First-principles data

When stannite-type CuMn2InSe4 (space group I-42m) (-0.75% biaxial strain in the (001) plane) is calculated with SevenNet-0 (machine-learned potential), the E(ε) − E(0) is 0.328 meV atom⁻¹ and the ⟨σ$_{∥}$⟩ (tension positive) is -0.274 GPa. We ran DFT-PBEsol on Sn$_{3}$S$_{2}$Se (space group Immm) and found that its lowest optical phonon frequency at Γ (imaginary shown as negative) is -40.35 cm⁻¹. We ran DFT-PBEsol on MnMgC$_{2}$O$_{6}$ (space group R-3) and found that its volume is 9.7 Å³/atom. When LaMg$_{2}$Cu$_{2}$ (space group I4/mmm) is calculated with DFT-PBEsol, the lowest optical phonon frequency at Γ (imaginary shown as negative) is 101.7 cm⁻¹. When InGaAlN$_{3}$ (space group Pmm2) is calculated with PET-OMat-S (machine-learned potential), the Debye temperature from elastic wave velocities is 567.3 K. We ran PET-OMAD-S+D3(BJ) (machine-learned potential) on TiAsPS6 (space group R3) and found that its volume is 20.2 Å³/atom. We ran DFT-HSE06 on MoCuAl (space group Fmmm) and found that its E$_{form}$ is -0.03 eV per atom. We ran DFT-HSE06 on Cu$_{2}$SbTe (space group Amm2) and found that its electronic DOS in a window of about ±0.2 eV centered on the Fermi energy is 0.318 states/eV per atom and its average Fermi velocity is 9.505 10⁵ m/s. When SrAg$_{2}$Se$_{2}$ (space group I4/mmm) is calculated with DFT (LDA), the calculated lowest direct bandgap is 0.633 eV. We ran PET-OMat-S (machine-learned potential) on MgZnGe$_{2}$As$_{4}$ (space group Pc) and found that its G$_{VRH}$ is 28.98 GPa, its VRH-averaged elastic modulus E is 73.56 GPa, its highest Gamma-point phonon wavenumber of the calculated cell is 292.5 cm⁻¹, its excess enthalpy over a mechanical mixture of Pna21 ZnGeAs$_{2}$ and Pna21 MgGeAs$_{2}$ is 6.474 meV atom⁻¹, its Poisson's ratio from the Hill-averaged bulk and shear moduli is 0.269 and its v$_{L}$ (polycrystal) is 4.511 km s⁻¹. When Ga$_{2}$Y$_{3}$N$_{5}$ (space group R3m) is calculated with DFT (LDA), the electron effective mass m* is 0.17 m0. When Ba2SrCaTe4 (space group P2/m) is calculated with PET-MAD-S 1.6+D3(BJ) (machine-learned potential), the G$_{VRH}$ is 20.74 GPa, the VRH-averaged elastic modulus E is 52.06 GPa, the Poisson's ratio from the Hill-averaged bulk and shear moduli is 0.255, the v$_{L}$ (polycrystal) is 3.575 km s⁻¹, the aggregate shear-wave velocity V$_{S}$ is 2.050 km s⁻¹ and the Debye temperature from elastic wave velocities is 201.0 K. When CdHg2Zn2S5 (space group I-4m2) (on the lattice of CdHg2Zn2Se5) is calculated with DFT-PBEsol (remark: without LO-TO splitting), the highest phonon wavenumber at q = 0 (without LO–TO splitting) is 253 cm⁻¹. We ran DFT-HSE06 on SrNiAgGa (space group R3m) and found that its electronic DOS in a window of about ±0.2 eV centered on the Fermi energy is 0.474 states/eV per atom and its average Fermi velocity is 7.074 10⁵ m/s. When YMoN$_{3}$ (space group Ama2) (-1.5% biaxial strain in the (010) plane) is calculated with DFT-HSE06, the calculated lowest direct bandgap is 2.452 eV. When Rb$_{3}$NbO$_{4}$ (space group I4/mmm) is calculated with MACE-MPA-0 (machine-learned potential), the volume is 18.9 Å³/atom. When Rb$_{2}$NaInF$_{6}$ (space group I4/m) is calculated with HISS+SOC, the calculated lowest direct bandgap is 8.902 eV. When Al$_{4}$Sb$_{3}$N (space group Cm) is calculated with DFT-r2SCAN, the average distance from N to its 4 nearest neighbors is 2.087 Å and the average distance from Sb to its 4 nearest neighbors is 2.652 Å. When CdAl4P4Te (space group R3m) is calculated with optB86b-vdW (remark: doubtful: it includes the strain energy of another functional's geometry), the E$_{form}$ is -0.51 eV per atom. We ran rVV10+SOC on Cd$_{3}$Sc$_{3}$As$_{3}$SeS$_{2}$ (space group Cm) and found that its E$_{form}$ is -0.82 eV per atom. When V4NiPd (space group Cmmm) (+3% biaxial strain in the (001) plane) is calculated with DFT-r2SCAN, the first-shell V bond distance (max.) is 2.942 Å and the strain along the (001) plane normal is -4.173 %. We ran DFT-r2SCAN on MgLa4Zn (space group P4/mmm) and found that its ρ$_{0}$ × λ (∥ c) is 22.59 10⁻¹⁶ Ω m². We ran PET-OMat-S (machine-learned potential) on Mg$_{4}$NiCu (space group I422) and found that its lowest optical phonon frequency at Γ (imaginary shown as negative) is 100.8 cm⁻¹. We ran DFT-r2SCAN on Ni$_{3}$Pd (space group I4/mmm) (on the lattice of Pt3Pd) (remark: without LO-TO splitting) and found that its highest phonon wavenumber at q = 0 (without LO–TO splitting) is 131 cm⁻¹. We ran DFT-PBEsol on MgIrAgAl (space group F-43m) (remark: without LO-TO splitting) and found that its highest phonon wavenumber at q = 0 (without LO–TO splitting) is 313 cm⁻¹. When Ba$_{2}$NI (space group R-3m) is calculated with WC (remark: doubtful: it includes the strain energy of another functional's geometry), the E$_{form}$ is -1.21 eV per atom. We ran DFT-PBEsol on Fr$_{3}$CsCuBr$_{3}$ (space group Amm2) and found that its v$_{L}$ (polycrystal) is 1.920 km s⁻¹, its aggregate shear-wave velocity V$_{S}$ is 1.023 km s⁻¹ and its Debye temperature from elastic wave velocities is 93.41 K. We ran DFT-PBEsol on InGa$_{2}$AlSb$_{4}$ (space group Amm2) and found that its G$_{VRH}$ is 26.03 GPa, its VRH-averaged elastic modulus E is 66.29 GPa, its Poisson's ratio from the Hill-averaged bulk and shear moduli is 0.273, its empirically estimated Vickers hardness is 3.931 GPa, its v$_{L}$ (polycrystal) is 3.973 km s⁻¹ and its aggregate shear-wave velocity V$_{S}$ is 2.219 km s⁻¹. We ran DFT-r2SCAN on YNbO$_{4}$ (space group P2/c) and found that its volume is 12.2 Å³/atom. Measurements on YNbO4 (C2/c) find a volume of 12.36 Å³/atom (diffraction). When CsK$_{2}$Rb$_{2}$F$_{5}$ (space group C2/m) (-3% uniaxial strain along [001]) is calculated with DFT-r2SCAN (remark: without LO-TO splitting), the highest phonon wavenumber at q = 0 (without LO–TO splitting) is 248 cm⁻¹. When LiTi$_{2}$IO$_{6}$ (space group R3) is calculated with WC, the calculated lowest direct bandgap is 0.395 eV. When Mn$_{5}$Si (space group R32) is calculated with DFT-PBEsol, the calculated density is 7.967 g/cm3, the average distance from each atom to its closest neighbor is 2.436 Å, the unit-cell parameter a is 4.232 Å, the cell parameter along the c axis is 12.21 Å and the average distance from the Mn site to the atoms in its nearest-neighbour shell is 2.454 Å.